AlPN2 (space group P-6m2, No. 187)
functional: PBEsol+D3(BJ)
mean density of states in a window of roughly ±0.2 eV centred on E_F: 0.371 states/eV per atom

3R-copper indium oxide
functional: GGA-PBEsol
remark: without LO-TO splitting
top zone-centre optical mode: 661 1/cm
experimental value: highest zone-centre phonon = 678 cm⁻¹ (3-layer polytype, powder, Raman)

ordered WS1.2Se0.8 (space group Cm, No. 8), under biaxial strain of -1.6% in the (001) plane
functional: DFT-LDA
remark: doubtful
CBM effective mass: 0.55 m₀

vanadium(IV) sulfide (space group Imma, No. 74)
functional: GGA-PBEsol
net magnetization: 0.3 μB per atom